1. half-Heusler BiPtCe: r2SCAN formation energy -1.12 eV per atom
2. wolframite-type manganese tungstate: HSE06 formation energy -2.16 eV per atom [experimental value: formation enthalpy = -315.52 kcal/mol, or -2.2804 eV/atom (298 K, derived using literature thermochemical data, hydrogen reduction equilibrium)]
3. diamond cubic silicon: GW (G0W0@r2SCAN) computed energy band gap 1.32 eV [experimental value: band gap = 1.12 eV (adamantine, 300 K)]
4. CsCl-type iron rhodium: r2SCAN density 9.84 g cm⁻³, formation energy with respect to competing phases -33 meV atom⁻¹, atomization energy per atom 5.29 eV per atom, DOS at E_F 0.86 per eV per atom
5. V3Cr2B6 [Cmmm]: r2SCAN average volume per atom 8.3 A^3/atom
6. cubic WNaO3 [Pm-3m]: the RPA on the volume (on PBEsol's orbitals) V_0 (RPA) 11.69 A^3/atom [experimental value: volume = 11.41 Å³/atom (diffraction)]
7. triclinic Sn2Al3Fe3 [P-1]: PBEsol+DMFT at 600 K with a fixed double counting minimum of the magnetic-ion character at the VBM and at the CBM (DMFT, 0 if gapless or if the gap is set by a wide band) 0.00 %, site-averaged persistent magnetic moment μ_Fe in DMFT 0.75 Bohr magnetons
8. orthorhombic Ga2Rb3As2 [Immm]: r2SCAN density 3.99 g cm⁻³, formation energy with respect to competing phases -4 meV atom⁻¹, atomization energy per atom 2.47 eV per atom, DOS at E_F 0.34 per eV per atom
9. ScGaO3 [C2/m]: PBE0 average volume per atom 11.8 A^3/atom
10. cubic ordered GaAs0.75P0.25 [P-43m]: r2SCAN+rVV10 average volume per atom 21.9 A^3/atom
11. cubic ordered Ta0.5Nb0.5Tc [Fm-3m], (110) slab: r2SCAN specific surface energy 3.08 J/m2
12. theta-dinickel silicide [P63/mmc], (10-12) slab, no spin: r2SCAN specific surface energy 1.96 J/m2